DFT results

With r2SCAN meta-GGA, we obtain for Hf₃Ni₃Sb₄ (hafnium nickel antimonide) [#220] a mean atomic volume of 18 A^3/atom.

Calculations on Cu2MgSnSe4 [I-42m] with HSEsol yield a mean atomic volume of 24 A^3/atom.

Calculations on BaLaPS [#129] with r²SCAN+rVV10 yield a mean atomic volume of 30 A^3/atom.

With r2SCAN meta-GGA, we obtain for AsCa₂CdP [#36] a mean atomic volume of 25 A^3/atom.

With r2SCAN meta-GGA, we obtain for Y₁₃Rh₄Bi₉Te₄ (yttrium rhodium bismuth telluride) [#146] a mean atomic volume of 29 A^3/atom.

With r2SCAN meta-GGA, we obtain for Rb2MgI4 [I4/mmm] a mean atomic volume of 44 A^3/atom.

Calculations on LiMgNi3Ga [P63mc] (no spin) with r²SCAN+rVV10 yield a mean atomic volume of 13 A^3/atom.

Calculations on LiBa2Fe2N3 [C2/c] with r2SCAN meta-GGA yield a mean atomic volume of 17 A^3/atom.

Calculations on BaTi₂Sb₂ (barium titanium antimonide) [#139] with GGA-PBE yield a mean atomic volume of 28 A^3/atom.

Calculations on Zr₂Si (zirconium silicide) [#139] with r2SCAN meta-GGA yield a mean atomic volume of 20 A^3/atom. In the lab, Zr2Si (I4/mcm) shows a volume of 19.29 Å³/atom (diffraction).

With HSE06 hybrid DFT, we obtain for CrV₄O₆ (chromium vanadium oxide) [#1] a mean atomic volume of 10 A^3/atom.

With r²SCAN+rVV10, we obtain for PdPtRh₂Te₄ (palladium platinum rhodium telluride) [#164] a mean atomic volume of 21 A^3/atom.

Calculations on Rb₂BaAu₄Te₄ (rubidium barium gold telluride) [#25] with r2SCAN meta-GGA yield a mean atomic volume of 38 A^3/atom.

Calculations on Nb₂Co₇Pt₁₁ intermetallic [#123] with r2SCAN meta-GGA yield a mean atomic volume of 14 A^3/atom.

Calculations on RhIrO₄ (rhodium iridium oxide) [#13] with r2SCAN meta-GGA yield a mean atomic volume of 10 A^3/atom.

With r2SCAN meta-GGA, we obtain for MgOsSi2 [Cmcm] a mean atomic volume of 15 A^3/atom.

Calculations on Na2(N3)F [R-3m] with r2SCAN meta-GGA yield a mean atomic volume of 13 A^3/atom.

With r2SCAN meta-GGA, we obtain for HRbSe [#129] a mean atomic volume of 27 A^3/atom.

Calculations on CsTl₄ intermetallic [#139] with r2SCAN meta-GGA yield a mean atomic volume of 37 A^3/atom.

With r2SCAN meta-GGA, we obtain for ScFe₆Ga₆ intermetallic [#191] a mean atomic volume of 14 A^3/atom. Experimentally, ScFe6Ga6 (Immm) has a volume of 13.99 Å³/atom (diffraction).

With r2SCAN meta-GGA, we obtain for Gd2CoGa8 [P4/mmm] a mean atomic volume of 18 A^3/atom.

Calculations on K2HgTe2 [Ibam] with GGA-PBE yield a mean atomic volume of 40 A^3/atom.

With r²SCAN+U, we obtain for F₈GeMn [#15] a mean atomic volume of 12 A^3/atom.

Calculations on CdSb2O6 [P63/mcm] with r2SCAN meta-GGA yield a mean atomic volume of 13 A^3/atom.